{"formula": "Ti₄HfS₃Se₇", "sg": "P3m1", "case": "(0001) in-plane biaxial strain of +2.4%, no out-of-plane cell relaxation", "xc": "r2SCAN+D3(BJ)", "remark": "doubtful: the gap is so narrow that the bands may be crossed or inverted", "calculated band gap [eV]": 0.03}
{"formula": "In₃P₂As", "sg": "P3m1", "xc": "PBE0@PBE", "calculated band gap [eV]": 1.54}
{"formula": "SnS", "sg": "Fm3̄m", "case": "lattice fixed to that of GeS", "xc": "DFT (LDA)", "calculated band gap [eV]": 0.00, "expt.": "unstrained SnS (alpha-SnS, orthorhombic Pnma): band gap 1.05 eV"}
{"formula": "2H-SiC", "case": "(101̄0) biaxial strain, ε = -1.5%", "xc": "PBEsol+D3(BJ)", "calculated band gap [eV]": 2.03, "expt.": "unstrained SiC (2H, P63mc): band gap 3.2 eV"}
{"formula": "hexagonal MoP", "case": "(0001) in-plane biaxial strain of -2.4%, no out-of-plane cell relaxation", "xc": "DFT-r2SCAN", "calculated band gap [eV]": 0.00, "expt.": "unstrained MoP (P-6m2): band gap 0 eV (a metal, no gap)"}
{"formula": "GeSi₄C₄Sn", "sg": "R3m", "case": "(0001) biaxial strain, ε = +1.6%", "xc": "GFN1-xTB (tight binding)", "calculated band gap [eV]": 0.00}
{"formula": "Ti₂LaKO₆", "sg": "Amm2", "xc": "DFT-PBEsol", "calculated band gap [eV]": 2.08}
{"formula": "ordered PtGe₀.₅Si₀.₅", "sg": "P2₁", "case": "lattice fixed to that of Co₂GeSi", "xc": "BLYP", "calculated band gap [eV]": 0.00}
{"formula": "Ti₄O₅", "sg": "I4/m", "case": "at 6 gigapascals", "xc": "WC", "calculated band gap [eV]": 0.00}
{"formula": "PtCo₂FeB₄", "sg": "Pm", "xc": "revPBE", "calculated band gap [eV]": 0.00}
{"formula": "TlCsF₃", "sg": "Fm3̄m", "case": "(001) biaxial strain, ε = -1%", "xc": "DFT-PBE", "calculated band gap [eV]": 1.61}
{"formula": "cubic perovskite AlYO₃", "case": "at 10 gigapascals", "xc": "GW (G₀W₀@PBE)", "calculated band gap [eV]": 4.72}
{"formula": "Pb2TiSnO6", "sg": "Pmm2", "case": "-0.75% biaxial strain in the (100) plane", "xc": "DFT-r2SCAN", "calculated band gap [eV]": 2.42}
{"formula": "In₂Sb₂SeS₂Te₃", "case": "two-dimensional crystal, lattice fixed to that of Bi₂Sb₂SeS₂Te₃", "xc": "HSEsol", "calculated band gap [eV]": 0.00}
{"formula": "AgAu₄", "sg": "C2/m", "case": "uniaxial strain ε = +1% along [010]", "xc": "DFT-PBE", "calculated band gap [eV]": 0.00}
{"formula": "SnGeO4", "sg": "P21/c", "case": "+1.5% biaxial strain in the (100) plane", "xc": "HSE06@PBE", "calculated band gap [eV]": 2.30}
{"formula": "ReRu3", "sg": "P63/mmc", "case": "+0.75% biaxial strain in the (10-10) plane", "xc": "DFT-PBEsol", "calculated band gap [eV]": 0.00}
{"formula": "MoSi2-type Al₂Os", "case": "(001) biaxial strain, ε = -0.8%", "xc": "DFT-r2SCAN", "calculated band gap [eV]": 0.50}
{"formula": "AlInSc₂N₄", "sg": "P2/m", "case": "(001) in-plane biaxial strain of -1.5%, no out-of-plane cell relaxation", "xc": "GW (G₀W₀@PBE)", "calculated band gap [eV]": 2.48}
{"formula": "C16 RhZr₂", "xc": "revTPSS", "calculated band gap [eV]": 0.00, "expt.": "band gap 0 eV (a metal, no gap)"}
{"formula": "TaWMo2Se8", "sg": "Cm", "xc": "DFT-PBE", "calculated band gap [eV]": 0.00}
{"formula": "Ge5HfN8", "sg": "I-4", "xc": "rev-vdW-DF2", "calculated band gap [eV]": 1.19}
{"formula": "Ti₂ScKO₆", "sg": "I4̄2m", "case": "at 12 gigapascals", "xc": "DFT-PBE", "calculated band gap [eV]": 2.21}
{"formula": "W2MoO9", "sg": "P-3m1", "xc": "BLYP", "calculated band gap [eV]": 0.20}